Calculated properties

We ran r²SCAN on O5Ti3 (No. 12) and found that its bulk modulus K is 190 GPa.
We ran r²SCAN on the (100) surface of GeTe2 (I41/acd) (remark: perhaps lowered by a distortion) and found that its surface energy σ is 0.2 J m-2.
When Hf5Ge3N (P63/mcm) is calculated with r2SCAN, with independent particles, the imaginary part of the film's refractive index at 365 nm is 2.54 and the film RI at 365 nm is 3.04.
When the (110) surface of ZnSb2O4 (P42/mbc) is calculated with r²SCAN, the surface energy σ is 0.3 J m-2.
We ran G0W0 with spin-orbit coupling on NbO8Se2Y (No. 64) and found that its theoretical E_gap is 4.1 eV.
When O8TiZr3 (No. 4) is calculated with r2SCAN+rVV10, the modulus of elasticity in shear is 85 GPa and the Young's modulus E is 210 GPa.
When AsCMgPa (No. 129) is calculated with r²SCAN, the average volume per atom is 19 A^3/atom.
We ran r²SCAN on AgNbO3 (No. 12) and found that its net magnetization is 0.0 μB/atom.
When BeBr2I4Rb2Sr (No. 36) is calculated with r²SCAN, the bulk modulus K is 11 GPa.
When TiMnB4 (P6/mmm) is calculated with r²SCAN, the ΔE_f is -0.7 eV per atom.
When alpha-Cl2Pd is calculated with r²SCAN, the ΔE_f is -0.6 eV per atom. As measured, it has a formation enthalpy of -189.9 kJ/mol (298 K).
We ran r2SCAN+U on O6Pt2Ti (No. 136) (temperature: 300) and found that its c-axis lattice thermal conductivity at 300 K from the Boltzmann transport equation with r2SCAN+U is 36.24 W/(m·K).
We ran strained cells' stresses (r2SCAN) on As2CuYZn (No. 156) (temperature: 900, bands: hse06, carriers: electrons, doping: 19) and found that its P-wave modulus M as provided to AMSET is 135 GPa.
When N3ScZr2 (No. 58) is calculated with r²SCAN, the net magnetization is 0.0 μB/atom.
We ran vdW-DF-cx on PoS2 (P-3m1) and found that its density ρ is 5.92 g/cm^3 and its decomposition energy ΔE_d (compound minus competing phases) is -70 meV atom⁻¹.
When A15 Nb3Sn is calculated with r²SCAN, the average volume per atom is 19 A^3/atom. Experimentally, it has a volume of 18.42 Å³/atom (diffraction).
We ran HSE on Br5Pb2Tl (No. 140) and found that its theoretical E_gap is 3.7 eV.
When PbS3SeSr3 (No. 123) is calculated with G0W0@r2SCAN, the p-type Fermi surface complexity factor N_v*K* from G0W0 is 0.9, the m_h* (G0W0, lightest direction) is 0.11 m_0, the G₀W₀ quasiparticle hole mass in the direction of largest mass is 0.21 m_0, the assured N_v*K* for holes from single-shot GW is 0.9 and the assured hole density-of-states effective mass (G0W0) is 0.16 m_0.
When the (01-12) face of GeO8Pd3 (No. 166) is calculated with r²SCAN (remark: may be polar), the surface energy σ is 1.3 J m-2.
We ran r²SCAN on CdHgPt2 (No. 139) and found that its average volume per atom is 17 A^3/atom.
When the (10-11) face of Ba2NiO6Te (No. 164) is calculated with r2SCAN+U, the surface energy σ is 0.9 J m-2.
We ran phonons at Γ and the response to a field (r2SCAN+U) on InO4W (No. 12) (temperature: 600, bands: hse06, carriers: holes, doping: 19) and found that its relative permittivity ε_r (static, AMSET input) is 20.4 and its effective polar-mode energy E_po is 64 meV.
When Ge4Li3MoNb3Ru4 (No. 160) (temperature: 300) is calculated with r²SCAN, the c-axis phonon thermal conductivity κ_ph at T = 300 K (Boltzmann transport equation, r²SCAN meta-GGA) is 15.25 W/(m·K) and the r2SCAN gain in phonon thermal conductivity at 300 K with all elements monoisotopic is 10.0 %.
We ran GGA-PBEsol on MnCoRhSi (P4/nmm) and found that its electron-phonon resistivity at 300 K along the direction of highest conductivity is 15.56 micro-ohm cm, its mean spin polarisation of the phonon-limited current is 100 %, its absolute value of the average spin polarisation of the phonon-limited current is 100 % and its highest spin polarisation of the phonon-limited conductivity along any direction is 100 %.